Calculated properties

When Sn5SSeTe3 [Cm] is calculated with r2SCAN (remark: doubtful: the gap is so narrow that the bands may be inverted), the mh* (harmonic average over directions) is 0.075 m_0.
When half-Heusler HfIrSb is calculated with PBEsol, the electron band mass is 0.20 m_0.
We ran PBEsol on CaO2 [Cmcm, orthorhombic] (+1.5% biaxial strain in the (001) plane) and found that its lowest q = 0 optical phonon frequency ν_opt (minus sign if imaginary) is 47.65 1/cm.
When orthorhombic CuGeO3 is calculated with r2SCAN (remark: not the ground state), the magnetic moment is 0.2 μB/atom.
We ran HSE06 on AcSBr [P4/nmm] and found that its bulk elastic modulus is 48 GPa.
When Ba2SiSe4 [P2_1/m, monoclinic] is calculated with r2SCAN, the a is 6.973 Å, the unit cell dimension b is 7.089 Å, the unit cell dimension c is 9.233 Å, the density ρ is 4.757 g/cm³, the mean nearest-neighbour distance is 2.557 Å and the conventional unit cell angle β is 108.9 deg. Measurements on Ba2SiSe4 (P21/m) find a = 9.18, b = 7.03, c = 6.87 Å (on the paper's own axes) and a density of 4.9 g/cm³ (monoclinic, calculated from X-ray cell).
When AlGeS2 [R-3m] (on the lattice of AlSnS2) is calculated with HSE06, the theoretical electronic band gap is 0.0 eV.
When CaMgSbCl [R-3m] is calculated with HSE06+D3, the average volume per atom is 27 Å³/atom.